DFT results

r²SCAN gives AlGa2As3 in P3m1 a Voigt–Reuss–Hill shear modulus of 46.55 GPa, an aggregate Young's modulus Y (VRH) of 115.4 GPa, a Poisson's ratio (Voigt–Reuss–Hill average) of 0.240, an empirically predicted hardness HV of 7.028 GPa and a polycrystalline longitudinal sound velocity of 5.355 km/s.
r2SCAN+rVV10 predicts that Pb₂ZrTiO₆ in P4mm has a Voigt–Reuss–Hill shear modulus of 52.43 GPa, an aggregate Young's modulus Y (VRH) of 137.7 GPa, an elastic stiffness constant C11 of 263.3 GPa, an elastic stiffness constant C12 of 82.89 GPa and an elastic stiffness constant C13 of 89.18 GPa. As measured, PbZr0.5Ti0.5O3 (alloy) has a shear modulus of 30 GPa (ceramic, sample possibly porous).
PBE predicts that Ti2N2O in Cmc21 has a Voigt–Reuss–Hill shear modulus of 29.41 GPa, an aggregate Young's modulus Y (VRH) of 80.46 GPa, a Poisson's ratio (Voigt–Reuss–Hill average) of 0.368, a polycrystalline longitudinal sound velocity of 7.111 km/s and a polycrystalline shear wave velocity of 3.253 km/s.
GFN1-xTB (tight binding) gives 2H-SiGe a Voigt–Reuss–Hill shear modulus of 38.04 GPa, an aggregate Young's modulus Y (VRH) of 97.74 GPa and an E − E(Imm2) of 21.96 meV per atom.
PBE predicts that Pb₂V₂O₇ in Fd3̄m has a Voigt–Reuss–Hill shear modulus of 72.82 GPa, an aggregate Young's modulus Y (VRH) of 188.5 GPa, an elastic stiffness constant C11 of 244.7 GPa, an elastic stiffness constant C12 of 106.8 GPa and an elastic stiffness constant C44 of 75.55 GPa.
PBE+D3 predicts that Na₃RbF₄ in Pm3̄m has a Voigt–Reuss–Hill shear modulus of 19.85 GPa, an aggregate Young's modulus Y (VRH) of 49.99 GPa, a frequency of the highest optical mode at Γ in the computed cell of 398.1 cm^-1 and a ΔE vs. Cmmm order of 68.43 meV per atom.
MACE-MPA-0 (machine-learned potential) predicts that TiTaIr₄ in F4̄3m has a Voigt–Reuss–Hill shear modulus of 93.91 GPa, an aggregate Young's modulus Y (VRH) of 252.7 GPa, an elastic stiffness constant C11 of 367.7 GPa, an elastic stiffness constant C12 of 224.2 GPa and an elastic stiffness constant C44 of 112.5 GPa.
PBE gives SnO2 in P3221 a Voigt–Reuss–Hill shear modulus of 4.83 GPa, an aggregate Young's modulus Y (VRH) of 13.21 GPa, an elastic stiffness constant C11 of 20.25 GPa, an elastic stiffness constant C12 of 14.13 GPa and an elastic stiffness constant C13 of 10.49 GPa. Experiment gives SnO2 (P42/mnm) a shear modulus of 101 GPa (single crystal, Voigt-Reuss-Hill average of ultrasonic elastic constants) and a Young's modulus of 233 GPa.